Calculated properties

- trigonal ZrLaSbO₆ (P312): r2SCAN magnetization M 0.00 Bohr magnetons per atom
- hexagonal SnPd₂Sb (P6̄m2): r2SCAN+rVV10 magnetization M 0.00 Bohr magnetons per atom
- Mn3Co20B6 (Fm-3m): r2SCAN magnetization M 1.30 Bohr magnetons per atom; vs expt.: Mn3Co20B6 (alloy, Fm-3m): saturation moment per atom 0.6931 μB (6 K, SQUID magnetometry)
- orthorhombic MgSrSi (Pnma): r2SCAN magnetization M 0.00 Bohr magnetons per atom
- monoclinic BiSn₈Be₈As₁₂P₃ (C2): r2SCANh magnetization M 0.00 Bohr magnetons per atom
- orthorhombic VTiO₄ (C222₁): r2SCAN+U magnetization M 0.17 Bohr magnetons per atom
- orthorhombic Bi₂Sr₃O (Pbam): r2SCAN magnetization M 0.00 Bohr magnetons per atom
- Cu3Au-type AuAg₃: r2SCAN+rVV10 magnetization M 0.00 Bohr magnetons per atom
- trigonal Ba₃Ga₃NbSi₂O₁₄ (BNGS) (P321): HSE06 magnetization M 0.00 Bohr magnetons per atom
- orthorhombic Al₂Co₃B₂ (Cmmm): r2SCAN+rVV10 magnetization M 0.32 Bohr magnetons per atom
- tetragonal BiSn₄Ba₃ (I4/mcm): r2SCAN+rVV10 magnetization M 0.00 Bohr magnetons per atom
- tetragonal LiCsSe (P4/nmm): r2SCAN magnetization M 0.00 Bohr magnetons per atom